## Ir2 K6 O7 in C2/m, No. 12
r²SCAN results
density: 4.15 g/cm³
cohesive energy: 3.97 eV/atom

## Ge1 Pt1 Ti6 in Pm-3, No. 200
GGA-PBEsol results
logarithmic mean energy of the phonons that couple: 21.5 meV
London penetration depth without defects: 81 nm
coherence length without defects: 60 nm
spread of the superconducting gap over the Fermi surface: 28 %
product of λ and the phonons' mean square energy: 328 meV²

## Al2 Cu1 Li1 in Fm-3m, No. 225
GGA-PBE results
energy of formation: -0.2 eV per atom

## As1 Fe2 O5 in P21/c, No. 14
r2SCAN+U results
density: 4.16 g/cm³
energy above competing phases: 34 meV/atom

## YOF (yttrium oxyfluoride) in R-3m, No. 166, ISPIN = 1
HSE06+D3 results
calculated least direct gap: 6.67 eV
density: 5.23 g/cm³
lab value: YOF (rhombohedral, R-3m): density 5.23 g/cm³ (powder, X-ray density, X-ray diffraction)

## Be1 O6 V2 in I-42d, No. 122
HSE06 results
calculated band gap: 3.7 eV

## Cu2 Li1 Ti1 in Fm-3m, No. 225
r²SCAN results
energy of formation: 0.0 eV per atom

## CsAlCl4 in Pnma
r2SCAN+rVV10 results
volume: 31 Å³ per atom
lab value: volume 32.35 Å³/atom (diffraction)

## NaNiMnO4 in P21/m
r2SCAN+rVV10 results
volume: 11 Å³ per atom

## Sc2IrC2 in I4/mmm
r²SCAN results
net moment: 0.0 μB per atom

## TeS2 (tellurium disulfide) in C2, No. 5
r2SCAN+rVV10 results
calculated least direct gap: 1.67 eV

## Cs1 F4 Mn1 in P4/mbm, No. 127
r2SCAN+U+rVV10 results
volume: 17 Å³ per atom
lab value: Cs1 F4 Mn1 (P4/nmm): volume 16.66 Å³/atom (diffraction)

## Nb3 Sb1 in Pm-3n, No. 223
GGA-PBE results
net moment: 0.0 μB per atom

## KLi4Br5 in P21
r2SCAN+rVV10 results
net moment: 0.0 μB per atom

## Ag2ZnO2 in C2/c
HSE06 results
calculated least direct gap: 1.38 eV

## KAlTe2 in I4/mcm
r2SCAN+rVV10 results
density: 4.21 g/cm³
energy above competing phases: -85 meV/atom
cohesive energy: 3.37 eV/atom

## tolovkite (IrSbS) in P213
r²SCAN results
bulk modulus: 151 GPa

## B-tantalum pentoxide, ISPIN = 1
r2SCAN+U results
density: 8.75 g/cm³
lab value: Ta2O5 (rhombic): density 8.2 g/cm³

## Sr2ZrReO6 in P21/c
r²SCAN results
energy of formation: -3.0 eV per atom

## BF3 (boron trifluoride) in P212121, No. 19
HSE06 results
calculated band gap: 10.9 eV

## Cs2 Fe1 O4 Zn1 in I-4, No. 82
r2SCAN+rVV10 results
largest atomic moment: 2.89 μB
magnetisation: 0.00 T
lead of parallel spins over the best other order: -8.6 meV per magnetic atom

## Fe2 O7 Sr4 in C2/m, No. 12
r2SCAN+U results
net moment: 0.0 μB per atom

## Ag1 Cs2 F6 Ni1 in I4/mmm, No. 139
r2SCAN+U results
remark: the magnetic order is undecided
net moment: 0.1 μB per atom

## Li3NiCu5Ge3 in P3m1
r²SCAN results
net moment: 0.0 μB per atom

## KMnCl4 in R-3
r²SCAN results
net moment: 0.7 μB per atom

## Ag2 Ba1 Ge1 S4 in I-42m, No. 121
HSE06 results
calculated least direct gap: 2.16 eV

## Ag1 F6 Pb2 Tl1 in P3m1, No. 156
GGA-PBEsol results
energy of formation: -1.9 eV per atom

## Ni2 Pt1 Zn5 in I4/mmm, No. 139
r²SCAN results
density: 10.38 g/cm³
energy above competing phases: 13 meV/atom
cohesive energy: 3.13 eV/atom
states at Fermi level: 0.32 per eV per atom

## ordered Mg1.5Hg0.5Au in P4/mmm, No. 123
r²SCAN results
density: 10.00 g/cm³
energy above competing phases: -5 meV/atom
cohesive energy: 2.56 eV/atom
states at Fermi level: 0.26 per eV per atom

## Cd1 Lu1 Sc1 in P63/mmc, No. 194
r²SCAN results
bulk modulus: 64 GPa

## ThCr2Si2-type SrPd2Sb2
r²SCAN results
net moment: 0.0 μB per atom

## As1 Ir1 Zr1 in Pnma, No. 62, ISPIN = 1
GGA-PBE results
calculated band gap: 0.0 eV